Calculated properties

## AgCrSe2 [R-3m]
PBE results
net magnetic moment: 0.75 μB per atom
measured: AgCrSe2 (hexagonal delafossite-type, polar R3m): saturation moment per atom = 0.7 μB (single crystal, in a saturating field, pulsed-field magnetization)